First-principles data

Ta2FeB2 in Cmmm | DFT-r2SCAN | maximum local spin magnetic moment μ_spin within a sphere 2.17 μB
Ba₃Pd₂As₂ in Immm | r²SCAN+rVV10 | distance between the nearest palladium and arsenic atoms 2.55 angstrom | distance between the nearest barium and palladium atoms 3.08 angstrom | distance between the nearest barium and arsenic atoms 3.41 angstrom
NaFe₃Al₆Si₆O₂₁(BO₃)₃F in R3m | r²SCAN+U | average volume per atom 10.5 Å³ per atom [lab value: volume 10.45 Å³/atom (diffraction)]
KYRuH₆ in F4̄3m | r²SCAN shifted to the HSE06 gap | refractive index in the long-wavelength limit 2.17 | ε∞ 4.72 | refractive index at 589 nm 2.25 | V-number 19 | optical absorption edge at 1 μm⁻¹ (direct transitions only) 3.74 eV | calculated absorption onset relative to the band gap 0.08 eV
Rb2KHoF6 in Fm-3m | DFT-r2SCAN | bulk modulus 35.8 GPa
Mg2Ir3In in Cmmm | DFT-r2SCAN | width of the hyperbolic region 0.00 eV | average imaginary part of the interband relative permittivity (800–2500 nm) 11
Sc₃AgGa₅ in P6̄2m | DFT-r2SCAN | average imaginary part of the interband relative permittivity (800–2500 nm) 24
C₄H₁₀ClN in Pnma | r²SCAN+rVV10 | effective mass of holes in the a direction 3.3 m_e | b-axis hole mass mh,b 7.2 m_e | mh* along c 7.4 m_e
Sr2Au4Ge3Bi in P-4m2 | DFT-r2SCAN | resistivity–mean free path product along the worst axis 24.8 ×10⁻¹⁶ Ω m²
YRuGe₂ in P2₁/m | DFT-r2SCAN | elastic stiffness constant C44 49.3 GPa | elastic stiffness constant C55 35.9 GPa | elastic stiffness constant C66 38.4 GPa | elastic stiffness constant C15 -14.1 GPa | elastic stiffness constant C25 18.9 GPa | elastic stiffness constant C35 -27.1 GPa
CoSn₄ in P4/mmm | DFT-r2SCAN | DOS at EF with SOC 0.40 per eV per atom
C₁₂H₁₂Cl₂N₂O₄S in P1̄ | DFT-HSE06 | calculated energy band gap 4.38 eV
MgNi₂In in P4/mmm | DFT-r2SCAN | resistivity–mean free path product along the worst axis 8.43 ×10⁻¹⁶ Ω m²
Cs₂K₂OsO₄ in C2/m | DFT-HSE06 | maximum magnitude of the atomic-sphere moment μ(Os) 0.85 μB | maximum magnitude of the atomic-sphere moment μ(O) 0.13 μB
Ca2MgNpO6 in P21/c | DFT-r2SCAN | electron eff. mass (15° off the (100) normal) 11 m_e | electron effective mass me* at 15° from c 19 m_e | electron effective mass along [010] 20 m_e
Ag₂CrV₂S₆ in C2/m | DFT-r2SCAN | valence-band hole effective mass at an angle of 15° to the reciprocal axis a* 1.0 m_e | m* of holes at 15° from the c-axis 3.2 m_e | b-axis hole mass mh,b 11 m_e